| compound | symmetry | system | experiment | theory | remark | result |
|---|---|---|---|---|---|---|
| Ca₃Pd₂RhSr₃ | No. 174 | - | - | r2SCAN meta-GGA | - | density 4.48 g/cm³; energy above competing phases 38 meV/atom; cohesive energy 3.21 eV/atom; states at Fermi level 0.35 per eV per atom |
| Bi₂CaO₆ | No. 162 | - | - | r2SCAN meta-GGA | - | density-of-states mass of the electrons 0.38 mₑ; density-of-states mass of the holes 9.26 mₑ; electrons' least distance to the next band, among the states near their edge 2.21 eV; electron mass in the lightest direction 0.37 mₑ; electron mass in the heaviest direction 0.47 mₑ; distance from the electrons' edge to the other spin's 0.00 eV |
| BCa₂Ni₉ | No. 191 | - | - | r2SCAN meta-GGA | the magnetic order is undecided | net magnetic moment 0.26 μB/atom |
| La₆O₂₀P₄Pb | No. 2 | - | - | r2SCAN meta-GGA | - | density 5.66 g/cm³; energy above competing phases 28 meV/atom; cohesive energy 6.33 eV/atom |
| Ir₃La₃O₁₁ | No. 201 | neutral oxygen vacancy | - | r2SCAN meta-GGA | - | change of the net moment by a vacancy 1.57 μB |
| Al₃Sc₂W(110) surface | No. 63 | - | - | r2SCAN meta-GGA | - | work function 3.80 eV |
| Bi₂Br₂CuLaO₄(001) surface | No. 119 | slab: large | - | the study of adsorption in HSE06 (starting from r2SCAN's structures) | - | adsorption energy of H2O by HSE06 -0.47 eV; adsorption energy of NH3 by HSE06 -0.80 eV; adsorption energy of H2O less that of NH3 by HSE06 0.33 eV |
| Rb₃SbTe₃ | No. 198 | - | - | HSE06 hybrid DFT | - | calculated least direct gap 2.44 eV |
| Co₂Ge₃Te(100) surface | No. 14 | - | - | r2SCAN meta-GGA | - | work function 4.89 eV |
| Na2Ti4O9 | P-3c1 | - | - | DFT (PBEsol) | - | net magnetic moment 0.00 μB/atom |
| Al₂CS(010) surface | No. 26 | - | - | r2SCAN meta-GGA | - | ionization energy 5.75 eV |
| potassium metaniobate | No. 15 | - | KNbO3 (perovskite type): density 4.62 g/cm³ (X-ray cell volume) | DFT (PBEsol) | - | density 3.40 g/cm³; energy above competing phases 48 meV/atom |
| Al₂GeNi₂Pt | No. 123 | - | - | r2SCAN meta-GGA | - | density 9.44 g/cm³; energy above competing phases 137 meV/atom; cohesive energy 4.89 eV/atom; states at Fermi level 0.32 per eV per atom |
| KLa₂NaO₈V₂ | No. 99 | - | - | r2SCAN meta-GGA | - | net magnetic moment 0.00 μB/atom |
| IrSiY | No. 62 | - | - | r2SCAN meta-GGA | - | bulk modulus 152 GPa |
| FGa₅O₉Ti | No. 12 | - | - | rev-vdW-DF2 | - | net magnetic moment 0.00 μB/atom |
| Ca₅O₄Te | No. 11 | - | - | r2SCAN meta-GGA | - | density 3.49 g/cm³; energy above competing phases 175 meV/atom; cohesive energy 5.19 eV/atom |
| Mg11HgB18O39 | P3m1 | - | - | r2SCAN meta-GGA | - | shear modulus 89 GPa; Young's modulus 228 GPa |
| Hg3BeS4 | I-42m | - | - | r2SCAN meta-GGA | - | density 6.84 g/cm³; energy above competing phases 50 meV/atom; cohesive energy 2.56 eV/atom |
| FeAuSe2 | Pna21 | - | - | r2SCAN meta-GGA | - | net magnetic moment 0.00 μB/atom |
| Ca₃Cd₂O₅ | No. 71 | - | - | r2SCAN+rVV10 | - | net magnetic moment 0.00 μB/atom |
| B₆Ba₂S₁₂Sn | No. 148 | - | - | HSE06 hybrid DFT | - | calculated least direct gap 2.66 eV; calculated band gap with spin-orbit coupling 2.31 eV |
| Hf₄NO | No. 14 | - | - | r2SCAN meta-GGA | - | density 13.49 g/cm³; energy above competing phases 41 meV/atom; cohesive energy 7.13 eV/atom; states at Fermi level 0.43 per eV per atom |
| InLu₂Si₂ | No. 55 | - | - | r2SCAN meta-GGA | - | shear modulus 44 GPa; Young's modulus 112 GPa |
| BBe₆N₄(112̄0) surface | No. 160 | - | - | r2SCAN meta-GGA | - | work function 3.35 eV |
| yttrium tungstate | No. 15 | - | Y2W3O12 (Pbcn): formation enthalpy -4740 kJ/mol | r2SCAN+U | - | formation energy -2.81 eV/atom |
| C₄N₈NaSr₂Y | No. 2 | - | - | r2SCAN meta-GGA | - | density 3.12 g/cm³; energy above competing phases 45 meV/atom; cohesive energy 5.73 eV/atom |
| indium monoiodide | No. 225 | - | InI (Cmcm): volume 37.35 Å³/atom (diffraction) | HSE06 hybrid DFT | - | volume 43.6 Å³/atom |
| Al₄La₂O₉(111) surface | No. 55 | - | - | r2SCAN meta-GGA | - | surface energy 1.09 J/m2 |
| BeO₄SiZn(110) surface | No. 82 | - | - | r2SCAN meta-GGA | - | surface energy 1.57 J/m2 |
| Al₄Sb₂SeTe₂ | No. 8 | aluminum-site magnesium | - | the study of a defect (r2SCAN+rVV10, against HSE06's band edges, with one trapped carrier's self-interaction removed) | - | defect's formation energy in mid-gap, under the growth that favours it 0.82 eV |
| CaIrSi | Pnma | (101) surface | - | r2SCAN meta-GGA | - | work function 2.38 eV |